formula, symmetry, case, theory, volume per atom [A^3/atom], observed
O3-NaCoO2, -, -0.5% biaxial strain parallel to (0001), PET-OMAD-S (machine-learned potential), 9.2, -
niccolite (NiAs), -, -, PET-OMAD-S (machine-learned potential), 14.0, volume 14.07 Å³/atom (diffraction)
rhombohedral BaTiO3, -, at a pressure of 5 GPa, GGA-PBEsol, 12.3, BaTiO3 (R3m) at ambient pressure: volume 12.85 Å³/atom (diffraction)
A15 Mo3Ge, -, -, GGA-PBE, 15.2, -
chalcopyrite NaPN2, -, +4.5% biaxial strain parallel to (001), PET-OMAD-S (machine-learned potential), 11.3, unstrained NaPN2 (I-42d): volume 10.78 Å³/atom (diffraction)
L10 AuCu, P4/mmm, at 3 GPa, r²SCAN, 14.3, AuCu (P4/mmm) at ambient pressure: volume 14.39 Å³/atom (diffraction)
RuAgCu2, P3m1, -, GGA-PBE, 14.0, -
Rb, Im-3m, at 3 GPa, GGA-PBEsol, 55.0, "Rb (Im-3m) at ambient pressure: volume 88.70 Å³/atom (90 K, diffraction)"
Ca3MgS4, Pm-3m, -, PET-MAD-S 1.6 (machine-learned potential), 22.0, -
hexagonal close-packed Ti, -, -2.4% biaxial strain parallel to (0001), MEAM (force field), 17.1, unstrained Ti (P63/mmc): volume 17.66 Å³/atom (diffraction)
D019 Ti3Sn, P63/mmc, -, GGA-PBE, 18.3, -
zincblende HgTe, -, at a pressure of 6 GPa, r²SCAN, 31.8, HgTe (F-43m) at ambient pressure: volume 33.85 Å³/atom (diffraction)
3C-SiC, F-43m, -, PET-OMAD-S (machine-learned potential), 10.3, volume 10.35 Å³/atom (diffraction)
tetragonal calcium nickel germanide (CaNi2Ge2), No. 139, -, LDA, 15.6, -
rhombohedral rhenium boride (ReB2), No. 166, -, PET-OMat-S (machine-learned potential), 9.1, ReB2 (P63/mmc): volume 9.08 Å³/atom (diffraction)
hexagonal intermetallic TaTiCo6, No. 187, -, EAM (force field), 12.4, -
O3-NaRhO2, R-3m, -, PET-OMAD-S (machine-learned potential), 10.7, volume 10.75 Å³/atom (diffraction)
cubic CdTe, -, -1.5% biaxial strain parallel to (110), GGA-PBEsol, 33.8, unstrained CdTe (F-43m): volume 34.01 Å³/atom (diffraction)
tetragonal Ti2HfCN2, No. 107, -, GGA-PBEsol, 10.3, -
NaCl-type LaP, -, uniaxial strain ∥ [001]: +1.5%, PBE+D3, 27.4, unstrained LaP (Fm-3m): volume 27.18 Å³/atom (diffraction)
ZnAl2O4 spinel, No. 227, -, LDA, 9.2, volume 9.46 Å³/atom (diffraction)
lucabindiite (KAs4O6Cl), -, -, MS2, 18.0, volume 17.68 Å³/atom (diffraction)
trigonal calcium zinc arsenide (CaZn2As2), No. 164, at a pressure of 6 GPa, GGA-PBEsol, 18.8, CaZn2As2 (P-3m1) at ambient pressure: volume 21.03 Å³/atom (diffraction)
tetragonal beryllium zinc sulfide (BeZnS2), No. 115, -, GGA-PBE, 17.2, -
tetragonal GaBAs2, No. 115, -, GGA-PBEsol, 17.8, -
β-Sn, No. 141, at a pressure of 8 GPa, PET-MAD-S 1.6 (machine-learned potential), 24.4, Sn (I41/amd) at ambient pressure: volume 27.05 Å³/atom (diffraction)
trigonal titanium tungsten nitride (TiWN), No. 156, -, RPBE, 12.5, -
rhombohedral B2PSb, No. 160, uniaxial strain ∥ [0001]: -1.5%, MACE-MPA-0 (machine-learned potential), 15.0, -
marcasite FeS2, Pnnm, -1.5% uniaxial strain along [001], GGA-PBEsol, 12.9, unstrained FeS2 (Pnnm): volume 13.61 Å³/atom (diffraction)
MgZnO2, P-4m2, -1% biaxial strain in the (100) plane, PBE+rVV10L, 12.0, -
cubic BAs, -, uniaxial strain ∥ [111]: +3%, PBE+D3(BJ), 13.9, unstrained BAs (F-43m): volume 13.63 Å³/atom (diffraction)
scheelite-type SrMoO4, I41/a, -, LDA, 13.7, volume 14.71 Å³/atom (diffraction)